{"formula": "In2GaAs3", "sg": "Imm2, #44", "xc": "r²SCAN", "remark": "without LO-TO splitting", "highest zone-center phonon frequency [cm⁻¹]": 250}
{"formula": "ordered AgI0.5Br0.5", "sg": "P4/nmm, #129", "xc": "PBE+D3", "remark": "without LO-TO splitting", "highest zone-center phonon frequency [cm⁻¹]": 136}
{"formula": "ZnSiN2", "sg": "R-3m, #166", "xc": "PET-OMAD-S+D3(BJ) (machine-learned potential)", "remark": "without LO-TO splitting", "highest zone-center phonon frequency [cm⁻¹]": 750}
{"formula": "ε-InSe", "case": "biaxially strained by +2% in the (0001) plane, cell otherwise fixed", "xc": "PBE+D3(BJ)", "remark": "without LO-TO splitting", "highest zone-center phonon frequency [cm⁻¹]": 216, "expt.": "unstrained InSe (P-6m2): highest zone-centre phonon 226 cm⁻¹ (Raman scattering)"}